Formula	Space group	System	Method	Remark	Result	lab value
monoclinic Ga3AlAs4	Pm, No. 6	+3% shear deformation between [001] and [100]	HSE	-	theoretical bandgap energy 1.2 eV	Ga0.75Al0.25As (alloy, F-43m): band gap 1.81 eV (film, 300 K, direct, reflectivity)
cubic TiCo	Pm-3m, No. 221	-	PET-OMat-S (machine-learned potential)	without LO-TO splitting	ω_max(Γ) 219 1/cm	-
trigonal CuInTe2	P3m1, No. 156	-	GGA-PBE	-	bulk modulus B 41 GPa	CuInTe2 (I-42d): bulk modulus 36 GPa
GaSe	-	ultrathin sheet, ε_biax = +4% in plane	LDA	-	E_strain 26.58 meV atom⁻¹; average in-plane stress (tensile positive) 3.266 N/m	-
trigonal Pb3SSeTe	P3m1, No. 156	-	LDA	-	lowest zone-center optical phonon frequency (negative if imaginary) 51.69 1/cm	-
hexagonal Zr3Ag4Ge2	P-62m, No. 189	biaxial ε∥ = -1%, (0001) plane	LDA	-	DOS within ~0.2 eV of EF 0.387 states/eV per atom; E_strain 1.096 meV atom⁻¹; half-trace of the in-plane stress tensor (compression negative) -1.254 GPa	-
trigonal AlB3N2P2	P3m1, No. 156	-	LDA	-	average volume per atom 11 Å³/atom	-
hcp Fe	P63/mmc, No. 194	-	optB88-vdW	without LO-TO splitting	ω_max(Γ) 399 1/cm	-
cinnabar-type HgSe	P3221	-	HSE	-	theoretical lowest direct bandgap 1.120 eV	HgSe (F-43m): band gap 0.0 eV (zero-gap material)
tetragonal Pb2AlNbO6	P4/mmm, No. 123	biaxial ε∥ = +2%, (001) plane	GGA-PBE	doubtful	average high-frequency dielectric constant 7.088	-
orthorhombic SnSi3O8	Cmmm, No. 65	-	HSE	-	theoretical lowest direct bandgap 5.733 eV	-
monoclinic HfTi3O8	Cm, No. 8	-	GGA-PBEsol	-	lattice parameter along the a axis 12.43 Å; lattice constant b 3.802 Å; cell parameter along the c axis 6.638 Å; mass per unit volume 4.984 g/cm3; mean nearest-neighbour distance 1.876 Å; β (conventional cell) 107.1 degrees	-
hexagonal ScWAs2	P-6m2, No. 187	under 7.5 GPa pressure	GGA-PBEsol	-	theoretical bandgap energy 0.0 eV	-
hexagonal InFeO3	P63/mmc, No. 194	biaxial ε∥ = -1%, (0001) plane	GGA-PBEsol	-	lattice parameter along the a axis 3.273 Å; cell parameter along the c axis 11.92 Å; mass per unit volume 6.568 g/cm3; mean nearest-neighbour distance 1.955 Å; shortest bond length from O to its first coordination sphere 1.890 Å; longest O–X distance (X = first-shell neighbor) 1.912 Å	unstrained InFeO3 (P63/mmc): a = 3.326, c = 12.191 Å (298 K, synchrotron X-ray powder diffraction)
trigonal Al3BN4	P3m1, No. 156	under 4 GPa pressure	HSE06@PBE	-	theoretical bandgap energy 6.0 eV	-
PtAsF	-	ultrathin sheet	PET-OMat-S (machine-learned potential)	without LO-TO splitting	ω_max(Γ) 316 1/cm	-
chalcopyrite AgAlTe2	-	biaxial ε∥ = +0.75%, (001) plane	LDA	-	average electron effective mass 0.09 m₀	-
WMo3S4Te4	Pm	+0.5% biaxial strain in the (001) plane	LDA	-	DOS within ~0.4 eV of EF 0.361 states/eV per atom	-
delta-TiH2	Fm-3m, No. 225	-	GGA-PBE	-	average vF 1.898 10⁵ m/s	-
Sc2YAlO6	R3	-	r²SCANh	-	theoretical bandgap energy 6.0 eV	-
LaOBiS2	-	sheet, +1.6% biaxial strain in its plane	PET-OMat-S (machine-learned potential)	-	E_strain 5.650 meV atom⁻¹; average in-plane stress (tensile positive) 3.310 N/m	-
tetragonal Ta3NbRu4	I4/mmm, No. 139	under 16 GPa pressure	GGA-PBE	-	lattice parameter along the a axis 4.255 Å; cell parameter along the c axis 13.38 Å; mass per unit volume 14.26 g/cm3; mean nearest-neighbour distance 2.681 Å; shortest bond length from Ru to its first coordination sphere 2.656 Å; longest Ru–X distance (X = first-shell neighbor) 3.186 Å	-
Li9Ge4	P63/mmc	-	GGA-PBE	-	ΔEf -0.3 eV/atom	-
trigonal Ti3Ta2Cu5	P3m1, No. 156	-	PET-OMat-S (machine-learned potential)	-	ΔEf 0.1 eV/atom	-